Computed values

Task: estimate the PET-MAD-S 1.6 (machine-learned potential) result for palladium (Pd) (+0.75% biaxial strain in the (111) plane).
Answer: volume per atom 15.0 Å³/atom
Experiment gives unstrained Pd (Fm-3m) a volume of 14.75 Å³/atom (diffraction).

Task: estimate the BLYP result for rhombohedral cesium iodate (CsIO₃) in R3m, #160 (-1.6% biaxial strain in the (0001) plane).
Answer: me* 0.60 m₀

Q: What does PBE0-1/3 give for thortveitite-type In2Ge2O7 in C2/m (-2.4% biaxial strain in the (100) plane)?
A: The calculated lowest direct bandgap is 5.588 eV.
As measured, unstrained In2Ge2O7 (C2/m) has a band gap of 4.43 eV.

Q: What does DFT-r2SCAN give for rhombohedral ordered In₀.₂Sc₀.₈N in R-3m, #166?
A: The volume per atom is 11.7 Å³/atom.